Calculated properties

We ran PET-MAD-S 1.6 (machine-learned potential) on BAl2P2Sb (P3m1) (remark: without LO-TO splitting) and found that its highest Γ-point phonon frequency is 662 cm-1.
We ran PET-OMat-S (machine-learned potential) on tetragonal SrAg2S2 (I41/amd, no. 141) (uniaxial strain ε = -2% along [110]) and found that its average volume per atom is 24.3 Å³/atom.
When orthorhombic GaAl2N3 (C222, no. 21) is calculated with HSE06, the calculated smallest direct gap is 4.612 eV. Experimentally, GaAl2N3 (alloy, P63mc) has a band gap of 4.87 eV (film, optical transmittance and reflectance).
We ran r2SCAN on YGe3 (Cmcm) (+1% uniaxial strain along [010]) and found that its average volume per atom is 20.8 Å³/atom.
When hexagonal Ba2Ag2AsP (P-6m2, no. 187) is calculated with r2SCAN, the hole effective mass m_h* harmonically averaged over directions is 0.100 mₑ.
When CaMnF6 (R-3) (-4.5% uniaxial strain along [0001]) is calculated with SevenNet-l3i5 (machine-learned potential), the lowest zone-center optical phonon frequency (negative if imaginary) is 41.09 cm-1.
We ran PBEsol on rhombohedral YGaCO (R-3m, no. 166) and found that its calculated energy band gap is 0.88 eV.
We ran rVV10 on rhombohedral AlFBrI (R3m, no. 160) and found that its ΔE_f is -1.39 eV atom⁻¹.